Simulation summary

r2SCAN+D4 run on tetragonal Mg3O4Zn [P4/mmm, no. 123], F_O (site 3 of 3), under +1.6% of biaxial strain in the (001) plane, 1 in 16 finished: calculated largest Eg near the Fermi energy = 2.337 eV, calculated HOMO-LUMO energy gap ΔEHL = 0.000 eV
HSE06 hybrid DFT run on hexagonal mercury sulfide [P63mc, no. 186], (10-10) surface plane, 11.0 Å film finished: calculated minimum direct band gap = 1.174 eV; vs lab value: bulk HgS (P3221): band gap 2.27 eV (roughly, an optical gap, at an unstated temperature)